First-principles data

Hf2Mn3Fe (R-3m, #166), uniaxial strain ∥ [0001]: +2% by HSE → magnetic moment per atom 1.83 Bohr magnetons per atom
Fe2InB2 (Cmmm, #65), fixed Fe2AlB2 cell by GGA-PBEsol → magnetic moment per atom 0.29 Bohr magnetons per atom
Cd2MnICl5 (Cm) by optB86b-vdW → magnetic moment per atom 0.56 Bohr magnetons per atom
Fe2CoGe (C2/m) by HSE → magnetic moment per atom 1.99 Bohr magnetons per atom [experiment: Fe2CoGe (F-43m): saturation moment per atom = 1.35 μB (polycrystal, 5 K, SQUID magnetometry at 5 T)]
Ba3CaFe2O9 (P-3m1, #164) by HSE (remark: not the ground state) → magnetic moment per atom 0.40 Bohr magnetons per atom
Ta3Cr (P4/mmm, #123), fixed Ta3W cell by PBEsol+SOC → magnetic moment per atom 0.00 Bohr magnetons per atom
YFe2GeSi (I4mm, #107) by GGA-PBEsol → magnetic moment per atom 0.07 Bohr magnetons per atom
Eu2Mg4AgAu (Amm2, #38) by PBEsol+U → magnetic moment per atom 1.82 Bohr magnetons per atom
WIrTiAl (F-43m, #216), fixed NbIrTiAl cell by OFR2 → magnetic moment per atom 0.35 Bohr magnetons per atom
BeMn3Se4 (R3m, #160), fixed BeZn3Se4 cell by HSE → magnetic moment per atom 1.88 Bohr magnetons per atom
Sn2CuO2Cl2 (C2/m, #12) by rVV10 → magnetic moment per atom 0.13 Bohr magnetons per atom
Na2MoBr6 (R-3, #148) by rVV10 → magnetic moment per atom 0.22 Bohr magnetons per atom
LaMnFeGe2 (I-4m2, #119), fixed LaMnFeSi2 cell by r²SCAN (remark: doubtful: a control may not isolate what it is meant to, or may not be quite as described) → magnetic moment per atom 1.19 Bohr magnetons per atom
Fe2Co3Sn (P-3m1, #164) by GGA-PBEsol → magnetic moment per atom 1.67 Bohr magnetons per atom
alpha-titanium tribromide by HISS → magnetic moment per atom 0.25 Bohr magnetons per atom
NbMoSeTe3 (P3m1, #156), -1.5% (0001) biaxial strain by rVV10 (remark: doubtful: two programs disagree under rVV10) → magnetic moment per atom 0.07 Bohr magnetons per atom
Cs2NaFeCl6 double perovskite (Fm-3m) by PBEsol+SOC → magnetic moment per atom 0.50 Bohr magnetons per atom
ε-triiron nitride by OFR2 → magnetic moment per atom 1.53 Bohr magnetons per atom [experiment: net moment = 1.5 μB/atom]
MnAlTe (F-43m) by TM (remark: not the ground state) → magnetic moment per atom 1.23 Bohr magnetons per atom
CoPt8 (I4/mmm, #139) by DFT-LDA → magnetic moment per atom 0.42 Bohr magnetons per atom
MnZnSe2 (P-4m2, #115) by DFT-LDA (remark: not the ground state) → magnetic moment per atom 1.24 Bohr magnetons per atom
Re4S5Se3 (P3m1), on the lattice of W4S5Se3 by rVV10+SOC (remark: doubtful) → magnetic moment per atom 0.03 Bohr magnetons per atom
D03 Mg3Nd by GGA-PBEsol → magnetic moment per atom 0.91 Bohr magnetons per atom
InVO2 (R-3m, #166), shear strain of +4.5% between the [0001] and [1-100] directions by DFT-LDA → magnetic moment per atom 0.41 Bohr magnetons per atom
PtNi5 (P-6m2), -1.5% biaxial strain in the (0001) plane by HSE (remark: doubtful: the run may have ended in a false, metastable or unconverged electronic or spin state) → magnetic moment per atom 0.81 Bohr magnetons per atom
OsHBr6 (C2/m, #12), at 2 gigapascals by r2SCAN+D3(BJ) → magnetic moment per atom 0.00 Bohr magnetons per atom
ZrNb2ReS8 (P3m1, #156) by r²SCAN → magnetic moment per atom 0.15 Bohr magnetons per atom
Cs2CuPbF6 (Fm-3m, #225) by TM → magnetic moment per atom 0.10 Bohr magnetons per atom
Fe6Co4NiPd (C2/m, #12) by HSE12s (remark: doubtful: the cell isn't fully relaxed) → magnetic moment per atom 2.44 Bohr magnetons per atom
V2Co3Al (P4/mmm, #123) by r2SCAN+rVV10 → magnetic moment per atom 0.69 Bohr magnetons per atom
ScTi5W2Zn4 (I4/mmm, #139) by r²SCAN → magnetic moment per atom 0.10 Bohr magnetons per atom
K2NiF4-type Sr2VO4, +2% (001) biaxial strain by rMS-RPBEl → magnetic moment per atom 0.14 Bohr magnetons per atom